Calculated properties

- MnAs2O6 in P-31m: GGA-PBE (remark: without LO-TO splitting) highest-frequency Γ mode without LO–TO splitting 677 cm-1
- ordered Mg0.75Hg0.25Se in Pm: PET-OMat-S+D3(BJ) (machine-learned potential) VRH shear modulus G 14.19 GPa, Young's modulus (Voigt–Reuss–Hill average) 38.82 GPa
- c-BP, -1.5% uniaxial deformation along [111], cell otherwise fixed: GFN1-xTB (tight binding) E(ε) − E(0) 3.213 meV per atom, uniaxial stress (tension positive) -5.832 GPa
- SnReS2Se2 in P2/m: PET-MAD-S 1.6 (machine-learned potential) (remark: doubtful: it includes the strain energy of another functional's geometry) formation energy per atom -0.28 eV atom⁻¹
- C15 ZrIr2: WC density of states within about 0.2 eV of the Fermi energy 0.937 states/eV per atom
- MgTaNbO6 in P4_2nm, (001) in-plane biaxial strain of +2.25%: GGA-PBEsol cell volume per atom 11.7 Å^3/atom
- Mg2AsI in R3m, +1.5% biaxial strain in the (0001) plane: DFT-LDA (remark: without LO-TO splitting) highest-frequency Γ mode without LO–TO splitting 345 cm-1
- Al6P5As in P3m1: rSCAN (remark: doubtful: the result may have an error that comes from the set-up or the analysis) me* 0.32 m_e
- YAl2N3 in P-3m1, in the YSc2N3 lattice: HSE06 hybrid DFT calculated minimum vertical band gap 2.589 eV
- YScInN3 in P3m1, +1.6% biaxial strain parallel to (10-10), zero out-of-plane strain: DFT-LDA calculated minimum vertical band gap 1.898 eV
- WS2, sheet, -0.8% biaxial strain in its plane: GGA-PBE calculated minimum vertical band gap 1.926 eV
- Zn4GeSiO8 in I-4: GGA-PBEsol me* 0.29 m_e
- CuAlTi2O6 in R3: MACE-MPA-0+D3(BJ) (machine-learned potential) formation energy per atom -2.73 eV atom⁻¹
- KMnF3 in P4/mmm: r2SCAN meta-GGA largest atomic spin magnetic moment 4.602 Bohr magnetons; vs experiment: KMnF3 (Pnma): ordered moment 4.8 μB (for Mn, give or take 0.2, at 10 K, by neutron diffraction, on a powder)
- BaSrHfSnO6 in P4/nmm: GGA-PBEsol softest optical mode frequency at q = 0 (negative if unstable) -135.6 cm-1
- Mo4S5Se3 in P3m1: PBE+D3(BJ) cell volume per atom 18.2 Å^3/atom